Computed values

GaAl3O6 [Pm] was studied in DFT (PBEsol), where its formation energy per atom equals -2.77 eV per atom.

The (11-20) face of NbVN2 [P-6m2] (5.7 Å film) was studied in DFT (PBEsol), where its surface formation energy equals 3.10 J m-2.

Fe substituting for Pt (next to 3 S, 1 Se and 2 Te) in Pt3TeS3Se2 [Cm] (1 in 9) was studied in r2SCAN meta-GGA (remark: doubtful: it includes the strain energy of another functional's geometry), where its energy of substitution equals 0.74 eV.

Within PBE+D3(BJ), TiVS4 [P-3m1] (under -2.4% of biaxial strain in the (0001) plane) is found to have a lattice parameter along the a axis of 3.181 Å and a unit-cell parameter c of 11.25 Å.

A neutral Hf vacancy (V_Hf) in HfO2 (hafnium oxide) [Pca21] (24-atom cell) was studied in AM05, where its maximum spin magnetic moment on a single atom equals 0.766 μ_B.

Within r2SCAN meta-GGA, Ir2FeMnLaAs12 [P-1] (remark: doubtful) is found to have a CBM effective mass of 0.46 m_e.

GaInS2 [R3m] was studied in PBE+D3(BJ), where its harmonic average of the effective mass of holes over crystal directions equals 0.308 m_e.

A freestanding sheet of WReS4 was studied in r2SCAN meta-GGA, where its density of electronic states g(E) within roughly 0.4 eV on either side of the Fermi level equals 0.408 states/eV per atom.

Within DFT-LDA, HfTi2CN2 [P3m1] is found to have a density of electronic states g(E) within roughly 0.4 eV on either side of the Fermi level of 0.347 states/eV per atom.

Within HSE06 hybrid DFT, As substituting for Se (As_Se) (next to 3 Cd and 1 Mg) in ZnCd2MgSe4 [R3m] (6.25% As) (remark: doubtful) is found to have a calculated width of the largest electronic gap close to EF of 1.447 eV, a net spin magnetisation per cell of 0.000 μ_B and a maximum spin magnetic moment on a single atom of 0.000 μ_B.

The (0 1 0) face of SiSn [Imm2] (11.1 Å film, hydrogen-capped) was studied in r2SCAN meta-GGA, where its slab thickness between the outermost non-H nuclei equals 8.465 Å and its minimum pair distance r_min (H atoms omitted) equals 2.370 Å.

Within r2SCAN+SOC, the (11-20) face of InAg3 [P-6m2] (7.7 Å film) (remark: doubtful) is found to have a density of electronic states g(E) within roughly 0.2 eV on either side of the Fermi level of 0.279 states/eV per atom.

The (0 0 1) face of Ge2Si3 [C2/m] (10.6 Å film, hydrogen-capped) was studied in HSE06@PBE, where its calculated minimum direct band gap equals 1.950 eV.

Pt2Pd4La9 [P1] was studied in DFT (PBEsol), where its volume equals 26.7 Å³ per atom.

Within HSE06@PBE, Ca2I3Br [C2/m] is found to have a calculated VBM–CBM gap of 4.83 eV.

Within DFT (PBE), Cl substituting for S (Cl_S) in Pb2SSe [R-3m] (1 in 7) is found to have a lattice parameter along the a axis of 4.334 Å, a unit-cell parameter c of 21.31 Å, an average bond length at the dopant site (6 nearest neighbors) of 3.189 Å and a volume change per atom of 1.248 %.

ZrTiN2 [P4/mmm] was studied in DFT-LDA, where its density of electronic states g(E) within roughly 0.2 eV on either side of the Fermi level equals 0.390 states/eV per atom and its Fermi-surface average of vF equals 7.699 10⁵ m/s.

Within DFT (PBE), α-gallium nitride (remark: doubtful: it includes the strain energy of another functional's geometry) is found to have a formation energy per atom of -0.37 eV per atom. In the lab, GaN (P63mc) shows a formation enthalpy of -0.54 eV/atom.

Ta substituting for W (Ta_W) in MoWSe2Te2 [P3m1] (1 in 4) was studied in r2SCAN meta-GGA (remark: doubtful: it includes the strain energy of another functional's geometry), where its energy of substitution equals -0.87 eV.

Mo2Se3Te [Pmm2] was studied in PBE+D3(BJ), where its Voigt–Reuss–Hill shear modulus equals 39.94 GPa and its VRH Young's modulus equals 95.72 GPa.

A neutral Pd-on-Mg antisite (Pd_Mg) in beta-Pd3Mg [Pm-3m] (32-atom cell) was studied in DFT (PBEsol), where its mean outward relaxation of the nearest neighbours around the defect equals -0.009 Å and its maximum host-atom displacement Δr_max equals 0.009 Å.

Pt6ZrLi [P4/mmm] was studied in DFT (PBE), where its density of electronic states g(E) within roughly 0.4 eV on either side of the Fermi level equals 0.720 states/eV per atom.

Within r2SCAN meta-GGA, the (0 0 1) face of B1 magnesium selenide (13.6 Å film) is found to have an EA of 3.09 eV.

A freestanding sheet of 4H-tin disulfide (2 layers) was studied in r2SCAN+D3(BJ), where its ionization potential equals 7.03 eV. When SnS2 (P-3m1) is measured, the ionisation energy is 6.44 eV (single crystal, 300 K, slight surface contamination, possible band bending, XPS).